First-principles data

crystal & space group & system & functional & remark & result & experiment \\
\hline
SrCaZr$_{2}$Al$_{8}$ & R3m & - & GGA-PBEsol & - & unit-cell parameter a 5.439 Å; c-axis length 27.16 Å & - \\
Ni2AuIn2 & P3m1 & - & GGA-PBEsol & - & bulk elastic modulus 128 GPa & - \\
Ti$_{2}$SiGe (100) & C2/m & 8.7 Å film & GGA-PBEsol & - & E$_{vac}$ − E$_{F}$ 3.78 eV & - \\
Ti2Si3C5 & P3m1 & - & HSE & - & calculated maximum bandgap in the neighbourhood of the Fermi energy 1.754 eV; calculated E$_{LUMO}$ − E$_{HOMO}$ 1.754 eV & - \\
Mg5Ge & R32 & (10-10) surface, 6.3 Å film & GGA-PBEsol & - & D(E) averaged from about 0.2 eV below to about 0.2 eV above E$_{F}$ 0.446 states/eV per atom & - \\
Ga$_{2}$AlSb$_{3}$ (11-20) & P3m1 & 8.6 Å film & r²SCAN & doubtful: it includes the strain energy of another functional's geometry & surface formation energy 0.58 J/m^2 & - \\
InGaS2 & R3m & sheet, 2 layers & PBE+D3(BJ) & - & nearest-neighbor distance averaged over all atoms 2.447 Å; out-of-plane distance between the outermost atoms 12.86 Å; mean interlayer distance 7.920 Å & - \\
AgAu (101) & P4/mmm & 9.4 Å film & GGA-PBEsol & doubtful: the k-mesh, or the interpolation on it, may be too coarse & E$_{vac}$ − E$_{F}$ 5.01 eV & - \\
orthorhombic BaCl$_{2}$ & - & - & GGA-PBEsol & - & volume per atom 28.4 Å³/atom & volume = 29.24 Å³/atom (diffraction) \\
Mg2ZnO3 & P21/m & neutral Zn vacancy, 24-atom cell & r²SCAN & - & average outward relaxation of the first-neighbor shell around the defect 0.095 Å; largest atomic shift in the host crystal 0.127 Å & - \\
BaPtSi3 & I4mm & (100) surface, 8.8 Å film & SevenNet-l3i5 (machine-learned potential) & - & surface formation energy 0.60 J/m^2 & - \\
MgCdTe$_{2}$ (11-20) & R3m & 9.2 Å film & r²SCAN & - & calculated E$_{g}$ 2.38 eV & - \\
SnPt2Se6 & C2/m & sheet, 1 layer & rev-vdW-DF2 & - & calculated E$_{g}$ 1.02 eV & - \\
stishovite (SiO$_{2}$) & P4$_{2}$/mnm & (100)-oriented surface, 6.4 Å film & GGA-PBE & - & valence band maximum below the vacuum level 8.73 eV & SiO2 (amorphous): ionisation energy = 9.4 eV \\
corundum-type Ti$_{2}$O$_{3}$ (0001) & R-3c & 9.3 Å film & LDA & - & E$_{vac}$ − E$_{F}$ 2.76 eV & Ti2O3 (R-3c): work function = 3.9 eV (single crystal, (10-12) face, UHV cleaved) \\
BaCuGaP2 & I-4m2 & - & GGA-PBE & - & volume per atom 20.7 Å³/atom & - \\
zinc-blende GaP & F-43m & As substituting for P, 1 in 16 & PET-OMat-S (machine-learned potential) & - & substitution energy 0.23 eV & - \\
HfZrP$_{2}$Cl$_{2}$ & Pm & isolated sheet, 1 layer & LDA & doubtful & electron band mass 1.37 mₑ & - \\
PbSrHfTiO$_{6}$ & Pmm2 & - & GGA-PBE & - & calculated maximum bandgap in the neighbourhood of the Fermi energy 2.342 eV; calculated E$_{LUMO}$ − E$_{HOMO}$ 2.342 eV & - \\
GeSb$_{2}$Te$_{4}$ & R-3m & neutral V$_{\mathrm{Sb}}$, 28-atom cell, from the pure elements & SCAN & doubtful: it includes the strain energy of another functional's geometry & energy of formation 0.87 eV & - \\
ReTe$_{2}$ (110) & Pa-3 & 4.6 Å film & GGA-PBE & doubtful: it includes the strain energy of another functional's geometry & surface formation energy 0.57 J/m^2 & - \\
GaIn$_{2}$H$_{9}$ & P-3m1 & - & r²SCAN & - & calculated E$_{g}$ 0.00 eV & - \\
NbMoN$_{2}$ & P6$_{3}$/mmc & O$_{\mathrm{N}}$, 1 in 16 & GGA-PBE & - & D(E) averaged from about 0.4 eV below to about 0.4 eV above E$_{F}$ 0.363 states/eV per atom & - \\
SnGe$_{3}$ & P3m1 & neutral V$_{\mathrm{Sn}}$ (next to 1 Ge and 3 Sn), 36-atom cell & LDA & - & D(E) averaged from about 0.4 eV below to about 0.4 eV above E$_{F}$ 0.219 states/eV per atom & - \\